Calculated properties

Ta₄Ti₃C₇ (#8)
functional: PBEsol
calculated VBM–CBM gap: 0.00 eV

Sc₂Ge₂Se₅ (#164)
functional: PBEsol0
calculated VBM–CBM gap: 1.81 eV

cubic BAs (#216)
functional: HSE06
calculated VBM–CBM gap: 1.91 eV
measured: band gap 1.83 eV (zincblende, single crystal, UV-Vis transmission)

CdSnGe₂O₄ (#8), constrained to the MgSnGe₂O₄ lattice
functional: LDA
calculated VBM–CBM gap: 1.00 eV

Cs₂Sn₂BrCl₅ (#139)
functional: HSE06@PBE
calculated VBM–CBM gap: 1.12 eV

10H-SiC (#156), +3.6% uniaxial deformation along [11̄00], cell otherwise fixed
functional: HSE06@PBE
calculated VBM–CBM gap: 2.73 eV
measured: unstrained SiC (phase not stated): band gap 3.26 eV

IrMn3N (Pm-3m)
functional: PBEsol
remark: doubtful
calculated VBM–CBM gap: 0.00 eV

RuCo₂NiSi₈ (#8), uniaxial strain ε = +2% along [001]
functional: PBEsol
calculated VBM–CBM gap: 0.00 eV

TaSbSe₅ (#107)
functional: revTPSS
calculated VBM–CBM gap: 0.00 eV

HfSi2O6 (C222)
functional: HSE06@PBE
calculated VBM–CBM gap: 6.64 eV

CrSBr (#59), ↑↓↑↓ spin stacking of (110) planes
functional: r2SCAN
calculated VBM–CBM gap: 1.45 eV
measured: CrSBr (FeOCl-type layered, Pmmn): band gap 1.54 eV (scanning tunnelling spectroscopy)

Ni2Ag3Cu2Ga (Pmmm), at 12 GPa
functional: WC
calculated VBM–CBM gap: 0.00 eV

rhombohedral BiAlO₃ (#161), strained +3.6% in shear between [0001] and [11̄00]
functional: PBE
calculated VBM–CBM gap: 2.83 eV

cubic SrSnO3 (Pm-3m)
functional: PBE0@PBE
calculated VBM–CBM gap: 3.34 eV
measured: SrSnO3 (perovskite, Pnma): optical gap 4.06 eV

Sr₂HfTiN₄ (#12), constrained to the Sr₂HfZrN₄ lattice
functional: PBEsol
remark: doubtful: the gap is so narrow that the bands may be crossed or inverted
calculated VBM–CBM gap: 0.05 eV

rhombohedral GeTe, +1% (0001) biaxial strain
functional: GW (G0W0 from PBE)
calculated VBM–CBM gap: 0.51 eV
measured: unstrained GeTe (R3m): optical gap 0.8 eV (crystalline, approximate absorption edge, probably Burstein-shifted above the true gap)